Simulation summary

Task: estimate the r2SCAN+rVV10 result for S-site P (PS) (site 4 of 8) in ordered W0.2Mo0.8S1.6Se0.4 in Cm (1 in 24).
Answer: energy of substitution 1.81 eV

Task: estimate the GGA-PBEsol result for ScBi2Se4Cl in C2/m.
Answer: formation energy per atom -0.89 eV per atom

Task: estimate the LAK result for Y4SeS3Te2 in C2 (remark: doubtful: it includes the strain energy of another functional's geometry).
Answer: ΔH_mix relative to Y2Se2Te (Immm) and Y2S2Te (Immm) 5.089 meV per atom

Task: estimate the HISS result for the (100) surface of Fe5Co3 in I4/mmm (9.9 Å film).
Answer: highest spin magnetic moment among all atomic sites 3.288 Bohr magnetons

Task: estimate the GGA-PBEsol result for AuSn2 in C2/c.
Answer: volume per atom 23.2 A^3/atom
As measured, AuSn2 (Pbca) has a volume of 23.88 Å³/atom (diffraction).

Task: estimate the HSE06 hybrid DFT result for a neutral H interstitial defect (H_i) in N3Zr4 in C2/m (42-atom cell, Zr-rich) (remark: doubtful: it includes the strain energy of another functional's geometry).
Answer: defect formation energy -0.51 eV

Task: estimate the TPSSh result for ordered Cu2ZnSiS3Te0.5Se0.5 in Pm.
Answer: computed energy gap 1.38 eV

Task: estimate the HSE06 hybrid DFT result for the (1 0 0) Ge2Ir2Sr surface in I4/mmm (6.3 Å film).
Answer: vacuum work function 3.88 eV

Task: estimate the GGA-PBEsol result for a neutral vacant O site (VO) (next to 1 Mg, 2 Sn and 1 Zn) in MgO4SnZn in Imma (28-atom cell, from the pure elements).
Answer: defect formation energy 4.55 eV

Q: What does r2SCAN meta-GGA give for Hg-site Cd (CdHg) (site 1 of 2) in Ag3Hg2In3Te8 in P-4 (1 in 4)?
A: The computed widest DOS gap near the Fermi level E_F is 0.311 eV and the computed occupied-unoccupied gap is 0.311 eV.

Q: What does GGA-PBEsol give for La2Pd6Sn in P-3m1?
A: The formation energy per atom is -0.75 eV per atom.

Q: What does GGA-PBEsol give for Ta-site Mo (MoTa) (site 2 of 2) in NbRu6Ta2Ti3 in P4mm (1 in 4)?
A: The energy of substitution is 1.16 eV.

Q: What does HSE06+D3 give for a free-standing 2D crystal of CdI4V in C2/m (2 layers)?
A: The E_vac − E_CBM is 3.84 eV.

Q: What does SOGGA11 give for Al2BaGe2 in Fmmm (remark: doubtful: it relaxed to a cell whose proportions differ from the given one's by over 8%)?
A: The average DOS within approximately ±0.4 eV of the Fermi level is 0.243 states/eV per atom.

Q: What does r2SCAN meta-GGA give for the (0 0 1) MnPd10 surface in C2/m (5.9 Å film) (remark: doubtful)?
A: The vacuum work function is 4.81 eV.

Q: What does GGA-PBEsol give for the (1 1 0) ordered Sn0.25Ge0.75 surface in Pmm2 (7.1 Å film, hydrogen-capped)?
A: The computed minimum direct band gap is 1.705 eV.

Q: What does PET-MAD-S 1.6+D3(BJ) (machine-learned potential) give for a sheet of SnGeBi4Se8 in Cm (1 layer)?
A: The formation energy per atom is -0.34 eV per atom.

Task: estimate the r2SCAN meta-GGA result for Pd substituting for Ca (10-fold site) in Ca3SiO in Imma (1 in 18).
Answer: cell parameter a 6.606 Å, cell length b 9.446 Å, length of lattice vector c 6.662 Å, doped-site bond distance d_avg, averaged over the 2 nearest neighbours 2.480 Å and change in cell volume per atom 0.219 %

Task: estimate the HISS result for a neutral vacant Ge site (VGe) in GeN2Zr3 in P6_3/mmc (36-atom cell).
Answer: average DOS within approximately ±0.4 eV of the Fermi level 0.298 states/eV per atom

Q: What does HSE06 hybrid DFT give for Hf2PdSi2 in C2/m?
A: The average DOS within approximately ±0.4 eV of the Fermi level is 0.309 states/eV per atom.

Task: estimate the r2SCAN meta-GGA result for the (0 1 0) GeNiPd5Si2 surface in Amm2 (16.9 Å film).
Answer: average nearest-neighbor distance 2.382 Å, film thickness measured between the outermost atomic centers 15.26 Å and shortest interatomic distance 2.289 Å

Task: estimate the GGA-PBEsol result for a neutral vacant Pd site (VPd) (site 2 of 2) in GePd4Se8 in R-3m (26-atom cell, from the pure elements).
Answer: defect formation energy 2.52 eV

Q: What does HSE06 hybrid DFT give for Zr-site Sc (ScZr) (13-fold site) in CoSn2Zr6 in P-62m (1 in 18)?
A: The average DOS within approximately ±0.4 eV of the Fermi level is 0.746 states/eV per atom.

Task: estimate the r2SCAN+D4 result for a neutral vacant Mg site (VMg) in Au2MgO4 in C2/c (28-atom cell).
Answer: computed widest DOS gap near the Fermi level E_F 1.685 eV and computed occupied-unoccupied gap 0.093 eV

Task: estimate the r2SCAN meta-GGA result for the (1 1 0) AuCaGaIn surface in Cmc2_1 (4.2 Å film).
Answer: surface energy per unit area 0.92 J m⁻²

Q: What does MACE-MPA-0 (machine-learned potential) give for a neutral O vacancy (site 3 of 4) in CsLiCd3O4 in Cm (27-atom cell, from the pure elements)?
A: The defect formation energy is 3.24 eV.

Q: What does DFT-LDA give for RhPt4Cu7 in P-3m1 (remark: doubtful: it includes the strain energy of another functional's geometry)?
A: The formation energy per atom is -0.06 eV per atom.

Q: What does r2SCAN meta-GGA give for Au2FeNi in P4mm?
A: The average DOS within approximately ±0.4 eV of the Fermi level is 0.636 states/eV per atom, the spin polarization P close to the Fermi level is -58.83 % and the highest spin magnetic moment among all atomic sites is 3.161 Bohr magnetons.

Q: What does HSE06 hybrid DFT give for AsRhTi in F-43m?
A: The volume per atom is 16.5 A^3/atom.
Measurements on AsRhTi (Pnma) find a volume of 14.88 Å³/atom (diffraction).

Task: estimate the HISS result for Cu-site Pb (PbCu) in CuPt7 in Fm-3m (1 in 4).
Answer: average DOS within approximately ±0.4 eV of the Fermi level 0.770 states/eV per atom

Q: What does HSE06 hybrid DFT give for the (1 0 0) AgHgRbTe2 surface in C2/m (20.6 Å film)?
A: The E_vac − E_CBM is 3.27 eV.

Task: estimate the HSE06 hybrid DFT result for the (1 0 0) La2SbTe3 surface in P4/nmm (4.4 Å film).
Answer: vacuum work function 5.38 eV